DFT results

crystal; space group; system; theory; remark; result; experimental value
Ta3SbS10; Pm; -; PBE; -; enthalpy of formation -0.5 eV atom⁻¹; -
PbSiN2; P3m1; -; PBE+D3(BJ); -; enthalpy of formation -0.2 eV atom⁻¹; -
Ta6CN2; P-31c; -; PBE; -; cell volume per atom 14 Å^3/atom; -
inverse perovskite InSc3N; -; -4.5% (001) biaxial strain; PBEsol; -; frequency of the lowest Γ-point optical mode (negative values denote imaginary frequencies) 162.4 cm^-1; -
Al4Ir3; C2/m; -; PBE+rVV10L; doubtful: it includes the strain energy of another functional's geometry; enthalpy of formation -0.4 eV atom⁻¹; -
MgSnN2; P3m1; on the lattice of MgGeN2; r2SCAN; -; frequency of the lowest Γ-point optical mode (negative values denote imaginary frequencies) 95.35 cm^-1; -
cubic ZrBaO3; Pm-3m; +2.25% [001]/[110] shear strain; PBE; -; "mean nearest-neighbour distance 2.282 Å; shortest Zr–neighbor distance in the first coordination shell 2.112 Å; distance from Zr to its farthest first-shell neighbor 2.112 Å"; -
CuAl; P2_1/m; +2% (010) biaxial strain; PBEsol; doubtful; total energy per atom referenced to zero strain 5.700 meV/atom; -
NiFe; R-3m; -; PBEsol; -; "density of states N(E) averaged over approximately EF ± 0.4 eV 1.095 states/eV per atom; spin polarisation in the vicinity of the Fermi level -36.86 %; largest on-site spin moment 2.394 μ_B"; Fe0.5Ni0.5 (alloy, Fm-3m): ordered moment = 2.6 μB (for Fe, neutron diffraction and magnetometry)
ScSbSe2Te; R3m; -; PET-OMat-S+D3(BJ) (machine-learned potential); without LO-TO splitting; ω_max(Γ) 256 cm^-1; -
tetragonal Pt2Si; -; +1% [001] uniaxial strain; PBE; -; mean transverse strain ε_trans -0.296 %; -
ordered Co2Si0.5Ge0.5; P-6m2; -; PBEsol; -; enthalpy of formation -0.3 eV atom⁻¹; -
SnMgO3; R32; -; RPBE; doubtful: it includes the strain energy of another functional's geometry; enthalpy of formation -1.8 eV atom⁻¹; -
α-GaLiO2; R-3m; -; PBEsol; -; static dielectric constant κ 16; GaLiO2 (Pna21): static permittivity = 8.5 (for longitudinal-wave transducer element)
LaAg; Pm-3m; -; PBEsol; -; "density of states N(E) averaged over approximately EF ± 0.2 eV 1.071 states/eV per atom; avg. Fermi velocity vF 4.672 10⁵ m/s; GH 13.99 GPa; modulus of elasticity (Hill average) 38.85 GPa; second-order elastic constant C11 66.24 GPa; second-order elastic constant C12 53.82 GPa"; C11 = 60.3 GPa (270 K, elastic constant measurement), C12 = 43.2 GPa (270 K, elastic constant measurement)
PtNiGeSi; Pmn21; -; PBEsol; -; enthalpy of formation -0.5 eV atom⁻¹; -
Al5NP2As2; R3m; -; PBE; -; "ρ_calc 3.040 g/cm^3; mean nearest-neighbour distance 2.264 Å; unit cell dimension a 3.816 Å; length of lattice vector c 46.86 Å; average distance from the Al site to the atoms in its nearest-neighbour shell 2.332 Å"; -
Ca5OTe4; I4/mmm; -; LAK; doubtful: it includes the strain energy of another functional's geometry; enthalpy of formation -1.8 eV atom⁻¹; -
MnCoFe6; R-3m; -; MACE-MPA-0 (machine-learned potential); -; "GH 93.01 GPa; modulus of elasticity (Hill average) 236.7 GPa; second-order elastic constant C11 323.3 GPa; second-order elastic constant C12 108.3 GPa; second-order elastic constant C13 84.61 GPa; second-order elastic constant C33 359.9 GPa"; -
La2CrNiO6; Fm-3m; -; LDA; -; "density of states N(E) averaged over approximately EF ± 0.2 eV 0.651 states/eV per atom; spin polarisation in the vicinity of the Fermi level 99.45 %; largest on-site spin moment 1.790 μ_B"; -
LiBiO2; I41/amd; -; HSE06@PBE; -; theoretical minimum direct band gap 1.083 eV; -
Ag3Sb; P6_3/mmc; -; r2SCAN; -; theoretical E_gap 0.0 eV; Ag3Sb (phase not stated): band gap = 0 eV (metallic, no gap)
HfWCN; P4/mmm; -; r2SCAN; doubtful: it includes the strain energy of another functional's geometry; enthalpy of formation -0.8 eV atom⁻¹; -
VHfBa2O6; P4/mmm; -; LDA; doubtful: it includes the strain energy of another functional's geometry; enthalpy of formation -3.4 eV atom⁻¹; -